We ran HISS on a nanosheet of Ga2Te5 (Cmc21) (layer count 2) and found that its calculated E_g^dir is 1.671 eV and its reciprocal of the direction-averaged inverse hole effective mass is 0.395 mₑ. In experiments on Ga2Te5 (I4/m), the smallest direct gap is 1.36 eV (film, optical absorption corrected for scattering).
When the (001) surface of Nb2VC2 (C2/m) (22.1 Å film) is calculated with HISS (remark: doubtful: it includes the strain energy of another functional's geometry), the specific surface energy is 2.8 J/m2.
When a neutral Sr vacancy in SrCa2Ga2 (P4/mbm) (30-atom cell) is calculated with r²SCAN (remark: doubtful), the density of electronic states g(E) within roughly 0.4 eV on either side of the Fermi level is 0.689 states/eV per atom.
When Mn substituting for Ge in hexagonal GeSb4Te7 (P-3m1) (1 in 4) is calculated with r²SCAN+rVV10, the calculated width of the largest electronic gap close to E_F is 0.403 eV and the calculated energy gap between occupied and unoccupied states is 0.403 eV. As measured, GeSb4Te7 (amorphous) has an optical gap of 0.5 eV (film, optical transmission).
We ran PET-OMAD-S (machine-learned potential) on a neutral Au vacancy (next to 4 Ag and 8 Au) in Au2Ag (I41/amd) (24-atom cell, Ag-rich) and found that its E_form is 0.7 eV.
When the (100) surface of MgCdTe2 (Pmn21) (11.4 Å film) is calculated with vdW-DF-cx, the VBM depth below vacuum is 5.7 eV.
We ran GGA-PBEsol on Co4Mn2VTa (P4/mmm) and found that its mean atomic volume is 12 Å³ per atom.
We ran HSE on Mn2VNb (P4/mmm) (remark: doubtful: it includes the strain energy of another functional's geometry) and found that its heat of formation is 0.5 eV atom⁻¹.
We ran EV93 on an As atom occupying a Se lattice site (As_Se) in Cd4SSeTe2 (I-42m) (1 in every 4 substituted) and found that its total spin magnetic moment of the cell is 0.997 μ_B and its maximum site-projected spin moment is 0.254 μ_B.
When ZrTl2Br6 (C2/m) is calculated with PET-OMat-S (machine-learned potential), the heat of formation is -1.4 eV atom⁻¹.
We ran vdW-DF-cx on B27 TiSi (remark: doubtful: it includes the strain energy of another functional's geometry) and found that its heat of formation is -0.8 eV atom⁻¹. When it is measured, the formation enthalpy is -159 kJ/mol.
We ran GGA-PBEsol on Pt5Ge2(001) (C2/c) (11.1 Å slab) and found that its density of electronic states g(E) within roughly 0.2 eV on either side of the Fermi level is 0.515 states/eV per atom.
We ran rVV10 on a sheet of Hf2Zr2TiSe10 (Cm) (1 layer) and found that its VBM depth below vacuum is 5.6 eV.
When a neutral native Mg interstitial (Mg_i) in Mg2CaAsSb (P3m1) (45-atom supercell, referenced to the pure elements) is calculated with HSE (remark: doubtful: it includes the strain energy of another functional's geometry), the E_form is 2.1 eV.
When Na3Cs3As2 (R-3m) is calculated with SG4, the calculated width of the largest electronic gap close to E_F is 0.246 eV and the calculated energy gap between occupied and unoccupied states is 0.246 eV.
We ran v2-sregTM on a nanosheet of Zr2Hf2S7Se (Cm) (1-layer) and found that its electron affinity is 5.2 eV.